formula	space group	system	functional	result	measured
Ir4LuLaB4N2	Cmmm	-	DFT-HSE06	density of states within about 0.4 eV of the Fermi level 0.109 states/eV per atom; shear modulus (Hill average) 104.5 GPa; Young's modulus (Hill average) 275.9 GPa; highest zone-centre vibration of the computed cell 1157 cm⁻¹; Poisson's ratio (Hill average) 0.320; longitudinal speed of sound in a polycrystal 5.515 km/s	-
CrB2 (chromium diboride)	P63/mmc	-	DFT (LDA)	density of states within about 0.4 eV of the Fermi level 0.371 states/eV per atom	-
AuPSe2	Pm	-	optB88-vdW	density of states within about 0.4 eV of the Fermi level 0.190 states/eV per atom	-
AlB2-type titanium diboride	P6/mmm	-	r2SCAN+D3(BJ)-ATM	density of states within about 0.4 eV of the Fermi level 0.133 states/eV per atom; Drude plasma energy (mean over directions) 3.734 eV; Drude plasma energy (in the basal plane) 3.831 eV; resistivity times mean free path, ρλ (mean over directions) 22.49 10⁻¹⁶ Ω m²; resistivity times mean free path, ρλ (in the basal plane) 20.66 10⁻¹⁶ Ω m²; resistivity times mean free path, ρλ (along c) 27.35 10⁻¹⁶ Ω m²	-
GaTi3C	Pm-3m	-	DFT-r2SCAN	density of states within about 0.4 eV of the Fermi level 0.626 states/eV per atom	-
WSiO4	I41md	in the RuWO4 lattice	SOGGA	density of states within about 0.4 eV of the Fermi level 0.583 states/eV per atom	-
ZnIrSr2	Cm	-	DFT-HSE06	density of states within about 0.4 eV of the Fermi level 0.504 states/eV per atom	-
ordered Ta1.5Nb0.5WZn	I4mm	-	optB88-vdW	density of states within about 0.4 eV of the Fermi level 0.515 states/eV per atom	-
BaCaSnBi	Pmmm	-	BEEF-vdW	density of states within about 0.4 eV of the Fermi level 0.550 states/eV per atom	-
ordered In0.5Ga0.5Sb0.25As0.75	P4mm	-	HISS	density of states within about 0.4 eV of the Fermi level 0.276 states/eV per atom	-
Bi2Zn2Ca	C2/m	-	HSE12s	density of states within about 0.4 eV of the Fermi level 0.044 states/eV per atom	-
AgMn3N	P-4m2	-	PBEsol+SOC	density of states within about 0.4 eV of the Fermi level 0.835 states/eV per atom; largest spin moment on one atom 2.875 μB; largest orbital moment on one atom, in size 0.014 μB	AgMn3N (Pm-3m): ordered moment = 3.1 μB (powder, for Mn, 4.2 K, neutron diffraction)
La2Mg3Ca	P4/mmm	-	WC	density of states within about 0.4 eV of the Fermi level 0.918 states/eV per atom	-
PbCdSe2	P4/mmm	-	DFT-PBEsol	density of states within about 0.4 eV of the Fermi level 0.190 states/eV per atom; highest zone-centre vibration of the computed cell 130.7 cm⁻¹; energy of mixing from PbSe and CdSe in the Fm-3m structure 50.40 meV/atom	-
V3NbTa2AsP5	Cm	-	DFT-HSE06	density of states within about 0.4 eV of the Fermi level 0.230 states/eV per atom	-
ZnCs2Cl4F	P4/mmm	-	HSE03	density of states within about 0.4 eV of the Fermi level 0.867 states/eV per atom; highest zone-centre vibration of the computed cell 227.2 cm⁻¹	-